First-principles data

NbCs2SbO6 (P21/m, no. 11), temperature: 300 / r²SCAN / lattice thermal conductivity along the most conductive direction at 300 K (BTE, r2SCAN) 2.02 W/m·K / lowest directional κ_L at 300 K (r2SCAN, phonon BTE) 0.54 W/m·K / anisotropy factor κ_lat(max)/κ_lat(min) at T = 300 K from the BTE with the r2SCAN meta-GGA 3.72 / κ_L (avg., isotopically pure, 300 K, r2SCAN-BTE) 1.13 W/m·K / r2SCAN BTE mode-averaged phonon linewidth normalized by frequency at 300 K 3.6 % / r2SCAN BTE coherent share of κ_lat at 300 K 19 %
FeNiCa2O6 (R-3, no. 148) / r²SCAN+U / maximum magnetic moment on an individual atom 3.22 μB / magnetisation μ_0M 0.45 T / absolute DOS spin polarization at E_F 100 % / ferromagnetic stabilization energy relative to the lowest competing magnetic order 60 meV per magnetic atom
CdK6O4 (P63mc, no. 186) / r²SCAN with independent particles and HSE06's gap, where absorption reaches 1 per μm / absorption onset (α = 1 μm⁻¹) 3.05 eV
ordered K0.5Li1.5Se (C2/m, no. 12) / r²SCAN / optical dielectric constant 3.77
MoNb (Pm-3m, no. 221) / r²SCAN / calculated density 9.40 g/cm³ / cohesive energy 6.16 eV/atom / DOS at the Fermi level 0.55 per eV per atom
hollandite titanium dioxide / r²SCAN+rVV10 / pressure derivative of the average refractive index (dn/dP) 2.88 10⁻³ per GPa / maximum acousto-optical figure of merit n⁶p²/(ρv³) for longitudinal sound waves 6.08 10⁻¹⁵ s³/kg / largest Brillouin scattering figure of merit n⁷p²/ρv 468.8 10⁻⁹ m² s/kg
Zn2PF (P21, no. 4) / HSE06 / theoretical bandgap 2.4 eV
InPbCl3 (R3c, no. 161) / r²SCAN (remark: without LO-TO splitting) / top zone-centre optical mode 240 1/cm
RaNa (Pm-3m, no. 221) / anisotropic Eliashberg theory in PBEsol / anisotropic Eliashberg T_c 0.0 K
lead tetrafluoride (I41/amd, no. 141) / r²SCAN+rVV10 / average volume per atom 13 Å³/atom [measured: PbF4 (I4/mmm): volume = 14.48 Å³/atom (diffraction)]
VTlTeO5 (Cc, no. 9) / r²SCAN+rVV10 / total magnetic moment per atom 0.0 Bohr magnetons per atom
Y2SiCl2 (P63mc, no. 186), temperature: 600, bands: hse06, doping: 20 / Boltzmann transport with scattering in proportion to the density of states (r²SCAN's bands fitted to HSE06's, with spin-orbit coupling) / S (n-type, 10²⁰ cm⁻³, 600 K, τ ∝ 1/DOS) -211 μV/K / Seebeck coefficient at 600 K and a hole concentration of 10²⁰ cm⁻³ (scattering rate proportional to the DOS) 235 μV/K
niobium dioxyfluoride (Cc, no. 9) / HSE06 / theoretical bandgap 3.7 eV [measured: NbO2F (ReO3 type, Pm-3m): optical gap = 3.1 eV (diffuse reflectance)]
Sc2GeS (I41/amd, no. 141) / r²SCAN / total magnetic moment per atom 0.0 Bohr magnetons per atom
ZnSrI4 (I222, no. 23) / r²SCAN+rVV10 / ΔH_f -1.3 eV/atom
GaMg (Pmma, no. 51) / r²SCAN / average volume per atom 19 Å³/atom [measured: GaMg (I41/a): volume = 19.16 Å³/atom (diffraction)]
ZnCuAs (F-43m, no. 216) / r²SCAN+rVV10 / average volume per atom 16 Å³/atom
InHf3C (Pm-3m, no. 221) / PBEsol / ΔH_f -0.5 eV/atom
KNaAu (Fmmm) / r²SCAN / electron-phonon resistivity at 300 K 14 uOhm cm
(NF3)(BrF5) (Cm) / HSE06 / theoretical bandgap 5.7 eV
BiNaCs2Br6 (I4/m, no. 87) / HSE06 / theoretical E_g^dir 4.17 eV
ScBaO2F (P4/mmm, no. 123) / the Bethe-Salpeter equation (on r²SCAN's bands) / E_b^BSE (lowest singlet exciton) 0.670 eV / splitting between the lowest singlet and the lowest bright exciton 268 meV / energy of the first non-dark singlet exciton relative to the lowest singlet 0.000 meV / total oscillator strength of the lowest bright exciton 2.82 per nm³ / lowest bright exciton oscillator strength for optimally polarised light 4.2 per nm³ / singlet–triplet energy gap ΔE_ST 61.7 meV
C15 Laves phase Pt2Ba / PBEsol / 300 K nanowire resistivity for a square cross section 8 nm on a side 50.4 uOhm cm
silver(II) oxide (Pm-3n, no. 223) / r²SCAN / calculated density 7.91 g/cm³ / decomposition energy ΔE_d (compound minus competing phases) 37 meV atom⁻¹ / cohesive energy 2.97 eV/atom / DOS at the Fermi level 0.66 per eV per atom [measured: AgO (P21/c): density = 7.44 g/cm³ (298 K)]